CoRuY4 in I422
functional: PET-OMat-S (machine-learned potential)
shear modulus (Hill average): 14.03 GPa
Young's modulus (Hill average): 39.37 GPa
elastic constant C11: 108.0 GPa
elastic constant C12: 62.26 GPa
elastic constant C13: 40.13 GPa
elastic constant C33: 111.6 GPa

AlGaTa2O8 in Cm
functional: HSE06
computed band gap: 5.68 eV

Zn3CuTe4 in P-43m, -1% biaxial strain in the (110) plane
functional: HSE06
computed band gap: 0.00 eV

Ir4Pd in I4/m
functional: HSE06
computed band gap: 0.00 eV

Zn2AlIn3O8 in R-3m
functional: r2SCAN
static permittivity: 11.0

AuK5Br4 in C2/m
functional: GW (G₀W₀@HSE06)
computed smallest direct gap: 5.983 eV

AlPt2 in Fm-3m, on the lattice of Au2Al
functional: HSE06
computed band gap: 0.00 eV

ThSeF2 in Pmmn
functional: SevenNet-0+D3(BJ) (machine-learned potential)
energy of formation: -3.21 eV per atom

CuPS3 in P42/mnm, at 4 GPa
functional: r2SCAN
remark: without LO-TO splitting
top optical phonon: 586 cm⁻¹

α-Hf, +0.5% biaxial strain in the (10-10) plane
functional: HSE06
density of states within about 0.2 eV of the Fermi level: 0.496 states/eV per atom
mean Fermi velocity: 5.472 10⁵ m/s
energy relative to the unstrained cell: 0.659 meV/atom
mean in-plane stress, positive in tension: 1.079 GPa

La6Te4SO in C2/m, at 8 GPa
functional: OFR2
remark: doubtful: the cell isn't fully relaxed
volume: 25.9 Å³ per atom

Cu2LiKBr4 in I222, -1% uniaxial strain along [010]
functional: r2SCAN
remark: without LO-TO splitting
top optical phonon: 303 cm⁻¹

AlWO4 in C2/m, +2% biaxial strain in the (001) plane, other dimensions held
functional: PBEsol
lowest optical phonon at the zone centre (negative if imaginary): 147.2 cm⁻¹

NbTa3As4O4 in P1
functional: LDA
density of states within about 0.4 eV of the Fermi level: 0.412 states/eV per atom

SnTi2PbO6 in Amm2, +2.4% biaxial strain in the (001) plane
functional: HSE06
computed smallest direct gap: 2.297 eV

MnP-type WP, +4.5% biaxial strain in the (001) plane
functional: r2SCAN
lattice constant a: 5.995 Å
lattice constant b: 3.413 Å
lattice constant c: 5.994 Å
density: 11.63 g/cm³
mean distance to the nearest neighbour: 2.474 Å
shortest distance from W to its first shell of neighbours: 2.474 Å
observed: WP (MnP-type orthorhombic, Pnma): a = 5.722, b = 3.243, c = 6.211 Å (300 K, Pnma setting, powder X-ray diffraction, on the paper's own axes); unstrained WP (MnP-type, Pnma): density 12.3 g/cm³

Sr3BaO8 in Immm
functional: PBEsol
mean electronic relative permittivity: 3.457
long-wavelength refractive index (mean over directions): 1.859

MgCa2PAs in Cmc21
functional: PET-OMAD-S (machine-learned potential)
bulk modulus: 47 GPa

SnGePb in P3m1
functional: PBEsol
volume: 32.4 Å³ per atom

LiSnAs in R-3m
functional: r2SCAN+rVV10
remark: without LO-TO splitting
top optical phonon: 340 cm⁻¹

La5Te in P4/mmm, on the lattice of Y5Te
functional: PBEsol
resistivity times mean free path, ρλ (along c): 15.28 10⁻¹⁶ Ω m²

Cu2VYTe4 in P2/m
functional: PBEsol
net moment: 0.27 μB per atom

Li2TaBiO6 in R3, +0.5% biaxial strain in the (0001) plane
functional: r2SCAN+rVV10
volume: 10.9 Å³ per atom

AlInTi2C in P4/mmm, on the lattice of Sc2InAlC
functional: MS2
density of states within about 0.2 eV of the Fermi level: 0.919 states/eV per atom

KIF6 in R-3
functional: rMS-RPBEl
remark: doubtful: this method may have relaxed the cell to another structure than the given one
energy of formation: -1.79 eV per atom

In2Ti6P in P-62m
functional: PBEsol
lowest optical phonon at the zone centre (negative if imaginary): 108.4 cm⁻¹
resistivity from phonons at 300 K (in the basal plane): 107.9 μΩ cm
resistivity from phonons at 300 K (along c): 17.70 μΩ cm
electron-phonon coupling constant λ: 0.184
electrons' mean free path at 300 K: 6.078 nm

IrLiSe2 in R-3m
functional: r2SCAN
remark: without LO-TO splitting
top optical phonon: 209 cm⁻¹

Ca3Al2O6 in I4/mmm, at 6 GPa
functional: PBEsol
computed band gap: 2.71 eV

Hg3Cd5S8 in P3m1, -3% biaxial strain in the (0001) plane
functional: r2SCAN
energy relative to the unstrained cell: 13.33 meV/atom
mean in-plane stress, positive in tension: -2.789 GPa

LiH in R3m, -1.5% biaxial strain in the (0001) plane
functional: r2SCAN
strain normal to the (0001) plane: -0.291 %

Nb6Cr in C2/m, +0.5% uniaxial strain along [100]
functional: r2SCAN
density of states within about 0.2 eV of the Fermi level: 1.223 states/eV per atom
energy relative to the unstrained cell: 0.151 meV/atom
uniaxial stress, positive in tension: 0.178 GPa

Ag3CuGe2S4Te2 in P1
functional: SG4
energy of formation: -0.14 eV per atom